At the r²SCAN+D4 level, a neutral Cd-on-Zn antisite defect (site 1 of 4) in ordered Cd₀.₂Zn₀.₈S (Cm) (30 atoms per supercell) shows a theoretical widest gap near the Fermi level of 2.337 eV and a theoretical gap between filled and empty levels of 2.337 eV. As measured, Cd0.2Zn0.8S (alloy, F-43m) has a band gap of 3.25 eV (film, 190 nm, optical absorption).